We ran DFT (PBEsol) on Rh replacing Ge (Rh_Ge) in LiNbO3-type zinc metagermanate (No. 161) (25% Rh-doped) and found that its computed largest spacing between adjacent energy levels near the Fermi level is 1.231 eV and its computed HOMO-LUMO gap is 0.000 eV.

We ran HSE06 hybrid DFT on K6CdTe4 (P63mc) and found that its computed largest spacing between adjacent energy levels near the Fermi level is 2.403 eV and its computed HOMO-LUMO gap is 2.403 eV. Measurements on K6CdTe4 (P63mc) find a band gap of 2.51 eV (powder, optical).

We ran DFT-LDA on As substituting for Se (site 2 of 3) in Cu2TeSe3 (Cc) (1 in 18) and found that its computed largest spacing between adjacent energy levels near the Fermi level is 0.255 eV and its computed HOMO-LUMO gap is 0.000 eV.

We ran r2SCANh on ScMgNO (No. 123) and found that its computed largest spacing between adjacent energy levels near the Fermi level is 1.923 eV and its computed HOMO-LUMO gap is 1.923 eV.

When a neutral vacancy on the Ga sublattice (V_Ga) (site 1 of 2) in AlGa4InSb6 (No. 3) (periodic cell with 24 atoms) is calculated with r2SCAN meta-GGA, the computed largest spacing between adjacent energy levels near the Fermi level is 0.392 eV and the computed HOMO-LUMO gap is 0.000 eV.

We ran HSE06 hybrid DFT on Pb replacing Tl (Pb_Tl) (site 1 of 2) in Tl2ScSbTe4 (No. 10) (1 of 8 replaced) and found that its computed largest spacing between adjacent energy levels near the Fermi level is 0.283 eV and its computed HOMO-LUMO gap is 0.000 eV.

When a neutral vacancy on the Mg sublattice (V_Mg) (site 2 of 4) in ZnMgSe2 (No. 8) (periodic cell with 32 atoms) is calculated with DFT (PBEsol) (remark: doubtful: the moment doesn't fit the electron count, so bands are partly filled on this k-mesh), the computed largest spacing between adjacent energy levels near the Fermi level is 1.530 eV and the computed HOMO-LUMO gap is 0.000 eV.

We ran HISS on WLa2O6 (No. 14) and found that its computed largest spacing between adjacent energy levels near the Fermi level is 5.568 eV, its computed HOMO-LUMO gap is 5.568 eV, its polycrystalline shear modulus in the Voigt-Reuss-Hill approximation is 34.84 GPa, its E_VRH is 87.54 GPa and its Hill-averaged Poisson ratio is 0.256.

When Ni3Rb2S4 (No. 69) is calculated with DFT (PBEsol), the computed largest spacing between adjacent energy levels near the Fermi level is 0.716 eV and the computed HOMO-LUMO gap is 0.716 eV.

We ran HSE06 hybrid DFT on As replacing Ge (As_Ge) (site 1 of 5) in Ge5Si7 (No. 6) (1 of 10 replaced) and found that its computed largest spacing between adjacent energy levels near the Fermi level is 0.828 eV and its computed HOMO-LUMO gap is 0.000 eV.

When Fe substituting for Ge in post-perovskite MgGeO3 (Cmcm) (16.7% Fe) is calculated with HSE06 hybrid DFT (remark: doubtful: the run may have ended in a false, metastable or unconverged electronic or spin state), the computed largest spacing between adjacent energy levels near the Fermi level is 3.316 eV, the computed HOMO-LUMO gap is 3.316 eV, the cell spin magnetic moment is 2 Bohr magnetons and the largest local spin magnetic moment μ_spin is 1.883 Bohr magnetons. Experiment gives undoped MgGeO3 (Pbca) an optical gap of 5.68 eV (polycrystal, 295 K, diffuse reflectance).

We ran DD-r2SCANH on lutetium vanadate (LuVO4) (No. 15) and found that its computed largest spacing between adjacent energy levels near the Fermi level is 4.611 eV and its computed HOMO-LUMO gap is 4.611 eV. Measurements on LuVO4 (I41/amd) find a band gap of 3.87 eV (luminescence excitation spectra).